First-principles data

Calculations on MnAuAl4 [I422] (uniaxially strained by +1.5% along [001]) with PBE yield an atomic volume of 16.5 A^3/atom.
With GW (G0W0 from PBE), we obtain for MgZnO2 [P3m1] (biaxial ε∥ = +1%, (0001) plane) a calculated lowest direct band-gap energy E_dir of 3.381 eV. In the lab, MgZnO2 (alloy, P63mc) shows a band gap of 4.5 eV (film).
With GFN1-xTB (tight binding), we obtain for GaAlP2 [P3m1] (uniaxially strained by -1.6% along [0001]) an atomic volume of 21.7 A^3/atom.
Calculations on GeSi8C3 [Cm] (+2% axial strain along [001] at fixed cross-section) with PBE yield a mean nearest-neighbour (NN) spacing of 1.969 Å, a shortest center-to-vertex distance in the C coordination polyhedron of 1.619 Å and a longest center-to-vertex distance in the C coordination polyhedron of 2.018 Å.
With LDA, we obtain for Cd2SSe [R3m] an atomic volume of 25.7 A^3/atom.
With PBEsol+D3(BJ), we obtain for InGaSeTe [R3m] a wavenumber of the lowest-lying optical phonon at the Brillouin zone centre (negative if imaginary) of 44.19 1/cm.
Calculations on WVSe4 [P-6m2] with LDA yield an electronic DOS in a window of about ±0.2 eV centered on the Fermi energy of 0.435 states/eV per atom, a spin polarization P close to the Fermi level of -16.89 % and a maximum spin magnetic moment on a single atom of 0.536 μ_B.
Calculations on CaF2-type NiSi2 (biaxial ε∥ = -1.5%, (111) plane) with PBE yield a lattice parameter a of 5.414 Å, a calculated density of 4.811 g/cc, a mean nearest-neighbour (NN) spacing of 2.337 Å, a shortest center-to-vertex distance in the Ni coordination polyhedron of 2.337 Å, a longest center-to-vertex distance in the Ni coordination polyhedron of 2.365 Å and an εzz (z normal to the (111) plane) of 1.311 %. In experiments on unstrained NiSi2 (Fm-3m), the density is 4.86 g/cm³. In experiments on unstrained NiSi2 (Fm-3m), a = 5.406 Å (diffraction).
Calculations on a 2D slab of WMoTe4 (εyy = +1.5%, other strain components zero, y in-plane and ⊥ shortest lattice vector) with HSE06@PBE yield a calculated lowest direct band-gap energy E_dir of 1.604 eV.
Calculations on Ca3SnI8 [P3m1] (biaxial ε∥ = +0.5%, (0001) plane) with HSE06@PBE yield a calculated lowest direct band-gap energy E_dir of 2.836 eV.
Calculations on Cu with RPBE yield a bulk elastic modulus of 119 GPa. As measured, it has a bulk modulus of 140 GPa (fcc).
With r²SCAN+D3(BJ), we obtain for Na6CdBr8 [Fm-3m] (remark: doubtful) a hole conductivity effective mass (directional harmonic mean) of 1.702 m_e.
With LDA, we obtain for GeBi2Sb2Te7 [P3m1] (remark: doubtful: it includes the strain energy of another functional's geometry) an E_f of -0.13 eV/atom.
With CHGNet 0.3.0+D3(BJ) (machine-learned potential), we obtain for WS2 [P6_3/mmc] (biaxial ε∥ = +2.4%, (0001) plane) a ΔE vs. the undeformed cell of 13.36 meV/atom and a mean in-plane stress (negative in compression) of 4.807 GPa.
Calculations on Ti2CoAuP2 [Pmn2_1] with PW91 (remark: doubtful: it includes the strain energy of another functional's geometry) yield an E_f of -0.68 eV/atom.
Calculations on In3ScO6 [R-3] (R-3 order with 50% unlike pairs) with SCAN (remark: doubtful: it includes the strain energy of another functional's geometry) yield a relative energy E_rel (reference: R3 ordering) of 1.249 meV/atom.
Calculations on Na4SrS2F2 [P4/mmm] with PBE+D3(BJ) yield an E_f of -1.84 eV/atom.
Calculations on cubic SrTiO3 with PBEsol yield a calculated density of 5.164 g/cc, a mean nearest-neighbour (NN) spacing of 2.108 Å, a lattice parameter a of 3.893 Å and a shortest interatomic distance involving Ti of 1.946 Å. In the lab, SrTiO3 (Pm-3m) shows a density of 5.12 g/cm³ (perovskite, from unit-cell volume) and a = 3.903 Å (cubic perovskite, powder, XRD Rietveld refinement).
With PBEsol, we obtain for Fe3PtNi [P4mm] an E_f of -0.04 eV/atom.
Calculations on ScAlO3 [R-3c] with PBE yield a calculated band-gap energy of 3.96 eV.
Calculations on Ga2B3P5 [Imm2] (uniaxially strained by -1.2% along [001]) with HSE06@PBE yield a calculated lowest direct band-gap energy E_dir of 1.409 eV.
With TASK, we obtain for GaBN2 [P-4m2] a calculated lowest direct band-gap energy E_dir of 4.640 eV.
Calculations on ZnTe [R3m] with PBEsol yield a GH of 24.43 GPa, a VRH-averaged elastic modulus E of 63.18 GPa, an energy relative to wurtzite of -4.70 meV/atom, a Poisson's ratio νH in the Hill approximation of 0.293, a longitudinal sound velocity vl (polycrystalline) of 3.816 km s⁻¹ and a polycrystalline transverse sound velocity of 2.064 km s⁻¹. In experiments on ZnTe (F-43m), the shear modulus is 23.5 GPa, the Young's modulus is 61.1 GPa, the Poisson's ratio is 0.3 (isotropic average of measured elastic constants) and the longitudinal speed of sound is 3.8 km/s (298 K).
Calculations on RuAl2 [Fddd] (-2% uniaxial strain along [100]) with r2SCAN yield an atomic volume of 13.6 A^3/atom.
With r2SCAN, we obtain for wurtzite BeSe a calculated density of 4.230 g/cc, a mean nearest-neighbour (NN) spacing of 2.236 Å, a lattice parameter a of 3.643 Å, a length of lattice vector c of 6.010 Å and a shortest interatomic distance involving Be of 2.236 Å. Experiment gives BeSe (sphalerite, F-43m) a density of 4.315 g/cm³.
With LDA, we obtain for HfNbN2 [P-6m2] an electronic DOS in a window of about ±0.2 eV centered on the Fermi energy of 0.338 states/eV per atom and a ⟨vF⟩ of 4.702 10⁵ m/s.
With PBEsol, we obtain for CdZnS2 [P3m1] (-3.6% uniaxial strain along [0001]) a static relative permittivity of 9.3.
Calculations on Ag9InSnBi [Amm2] with PBEsol yield an atomic volume of 18.5 A^3/atom.
Calculations on In2Ga3P3As2 [Cm] (biaxial ε∥ = -2.25%, (100) plane) with PBE yield a lattice parameter a of 13.56 Å, a b-axis lattice constant of 3.996 Å, a length of lattice vector c of 9.763 Å, a calculated density of 4.841 g/cc, a mean nearest-neighbour (NN) spacing of 2.416 Å and a shortest center-to-vertex distance in the As coordination polyhedron of 2.453 Å.
With SevenNet-l3i5 (machine-learned potential), we obtain for Pt2Pd2GeSi [Cm] (remark: doubtful) an E_f of -0.57 eV/atom.
With r²SCAN+D3(BJ), we obtain for AuSb2 [Fm-3m] (remark: doubtful) a ⟨vF⟩ of 11.27 10⁵ m/s.
With r2SCAN, we obtain for Cu3NiO4 [Pmn2_1] a total magnetic moment per atom of 0.29 Bohr magnetons per atom.